HSE06 gives TlIn₂RbSe₄ (space group No. 187) ((101̄0) in-plane biaxial strain of +2%, no out-of-plane cell relaxation) a computed smallest valence-to-conduction band gap at the same k-point of 1.620 eV.
DSH predicts that Ba₄AsSe₂Br (space group No. 10) has a computed smallest valence-to-conduction band gap at the same k-point of 1.565 eV.
HSE06 predicts that KBrCl₂ (space group No. 194) has a computed smallest valence-to-conduction band gap at the same k-point of 3.696 eV.
DD-r2SCANH gives ZnN₆ (space group No. 14) (-1.5% uniaxial deformation along [010]) a computed smallest valence-to-conduction band gap at the same k-point of 6.995 eV.
DD-RSH-CAM+SOC predicts that Ta₂Pb₃O₈ (space group No. 166) (fixed Ba₃Ta₂O₈ cell) has a computed smallest valence-to-conduction band gap at the same k-point of 5.048 eV.
PBEsol predicts that Zn₃HgSTe₃ (space group No. 38) (remark: doubtful: the gap is so narrow that the bands may be crossed or inverted) has a computed smallest valence-to-conduction band gap at the same k-point of 0.124 eV.
HSE06 predicts that Cd₅Se₃Te₂ (space group No. 44) ((010) in-plane biaxial strain of +1.6%, no out-of-plane cell relaxation) has a computed smallest valence-to-conduction band gap at the same k-point of 1.252 eV, a strain energy of 5.014 meV/atom and a mean biaxial stress (tension positive) of 1.547 GPa. Measurements on CdSe0.6Te0.4 (hexagonal, P63mc) find a band gap of 1.55 eV (film, optical absorption).
HSEsol gives anti-K2NiF4-type Ca₄As₂O (fixed Ca₄P₂O cell) a computed smallest valence-to-conduction band gap at the same k-point of 2.147 eV.
r2SCAN predicts that Y₂CN₂O₂ (space group No. 194) (+0.75% uniaxial deformation along [0001]) has a computed smallest valence-to-conduction band gap at the same k-point of 4.397 eV.
GW (G0W0 from PBEsol) gives Al₅InP₄As₂ (space group No. 156) a computed smallest valence-to-conduction band gap at the same k-point of 2.054 eV.
GW (G0W0 from HSE06) predicts that AuKICl (space group No. 160) has a computed smallest valence-to-conduction band gap at the same k-point of 6.413 eV.
r2SCAN predicts that TaLiNaCsS₄ (space group No. 82) (at a pressure of 4 GPa) has a computed smallest valence-to-conduction band gap at the same k-point of 2.978 eV.
evGW0@r2SCAN gives AlInP₂ (space group No. 160) ((112̄0) plane strained biaxially by +1%) a computed smallest valence-to-conduction band gap at the same k-point of 2.222 eV. Experiment gives Al0.5In0.5P (alloy, F-43m) a smallest direct gap of 2.69 eV (film, 5 K).
HSE06 predicts that double perovskite TaAlSr₂O₆ (space group No. 225) ((110) plane strained biaxially by +2%) has a computed smallest valence-to-conduction band gap at the same k-point of 5.022 eV.
r2SCANh predicts that Sn₄PbSeTe₄ (space group No. 107) ((100) plane strained biaxially by +3%) has a computed smallest valence-to-conduction band gap at the same k-point of 0.675 eV.
M06-SX predicts that TlY₂CsSe₄ (space group No. 187) (+0.5% uniaxial deformation along [0001]) has a computed smallest valence-to-conduction band gap at the same k-point of 3.016 eV.
PBEsol gives Zn₄CdSe₅ (space group No. 160) a computed smallest valence-to-conduction band gap at the same k-point of 0.819 eV. In the lab, Cd0.2Zn0.8Se (alloy, zincblende, F-43m) shows a band gap of 2.37 eV (film, 300 K, spectroscopic ellipsometry).
HISS gives SnPb₃Se₄ (space group No. 12) a computed smallest valence-to-conduction band gap at the same k-point of 0.545 eV.
DSH predicts that In₂Ca₂O₅ (space group No. 121) has a computed smallest valence-to-conduction band gap at the same k-point of 4.293 eV.
SCAN+rVV10 predicts that PtSrH₂ (space group No. 166) has a computed smallest valence-to-conduction band gap at the same k-point of 1.517 eV.
HSE06 gives SnPbNa₂Cl₆ (space group No. 146) a computed smallest valence-to-conduction band gap at the same k-point of 4.259 eV and a directionally averaged hole effective mass (harmonic mean) of 1.150 m₀.
PBEsol gives AuRb₂Cl (space group No. 166) a computed smallest valence-to-conduction band gap at the same k-point of 3.019 eV.
PBE0 gives CsGeSbI6 (space group P312) (at 3 GPa) a computed smallest valence-to-conduction band gap at the same k-point of 3.450 eV.
DD-RSH-CAM predicts that Na2PbI4 (space group Cmmm) (-1.2% biaxial strain in the (001) plane) has a computed smallest valence-to-conduction band gap at the same k-point of 4.545 eV.